DFT results

Formula	Space group	System	Method	Remark	Result	experiment
tetragonal PbHg₄Se₅	I4̄m2, no. 119	-	PBEsol+D3(BJ)	doubtful: it includes the strain energy of another functional's geometry	E_f -0.2 eV atom⁻¹	-
orthorhombic Zr₂Fe₂Al	Immm, no. 71	-	DFT (LDA)	-	cell volume per atom 15 Å^3/atom	-
L12 PtCu₃	-	+3% uniaxial strain along [110], other dimensions held	DFT-HSE06	-	density of states within about 0.2 eV of the Fermi energy 0.278 states/eV per atom; average vF 8.585 10⁵ m/s; E_strained − E_unstrained 8.125 meV atom⁻¹; uniaxial normal stress (compression negative) 6.429 GPa	-
monoclinic SrH₂PbO₂BrCl	Cm, no. 8	+2% uniaxial strain along [100]	DFT-PBEsol	-	static εr 14	-
monoclinic ordered Sr₀.₅Ba₀.₅O₂	C2/m, no. 12	-	PET-MAD-S 1.6 (machine-learned potential)	-	bulk modulus 78 GPa	-
tetragonal RbZnAs	P4/nmm, no. 129	-	DFT-PBEsol	-	bulk modulus 24 GPa	-
La2CdAl7	P4mm	-	r²SCAN+rVV10	-	cell volume per atom 21 Å^3/atom	-
ZnO	-	+2% uniaxial strain along [11-20]	HISS	-	cell volume per atom 12 Å^3/atom	unstrained ZnO (P63mc): volume 11.90 Å³/atom (293 K, diffraction)
tetragonal MgYPtGe₂	I4̄m2, no. 119	-	WC	-	E_f -0.8 eV atom⁻¹	-
orthorhombic LaYMn₂Co₂P₄	C222, no. 21	-	DFT-r2SCAN	-	cell volume per atom 15 Å^3/atom	-
trigonal In₄P₂AsSb	P3m1, no. 156	-	PET-OMAD-S (machine-learned potential)	-	E_f -0.1 eV atom⁻¹	-
triclinic Au₄Se₄Br₃F	P1, no. 1	-	HLE16	-	theoretical VBM–CBM gap 0.5 eV	-
In3GaP2Sb2	R3m	+2.4% biaxial strain in the (0001) plane	DFT-r2SCAN	-	cell volume per atom 30 Å^3/atom	-
Mg3ZnO4	Imm2	at 12 GPa	DFT-PBEsol	-	lowest optical-branch frequency at the BZ center (negative for an imaginary mode) 171.5 cm^-1; mean κ_lat (T = 300 K) 34.44 W m⁻¹ K⁻¹; average lattice thermal conductivity of the isotopically pure crystal at 300 K 35.96 W m⁻¹ K⁻¹	-
HfSnO4	Pnc2	-	DD-RSH-CAM	-	theoretical VBM–CBM gap 6.1 eV	-
Ba2CoZnO2Se2	P3m1	on the lattice of Sr2CoZnO2Se2	HLE17	-	total magnetic moment per atom 0.4 μB/atom	-